DFT results

rSCAN run on CoFe (space group Pm-3m), uniaxially strained by +1% along [111] finished: volume = 11.4 Å³/atom [lab value: unstrained CoFe (Pm-3m): volume = 11.66 Å³/atom (diffraction)]
PBE+D3(BJ) run on Al (space group Fm-3m) finished: volume = 15.8 Å³/atom [lab value: volume = 16.60 Å³/atom (diffraction)]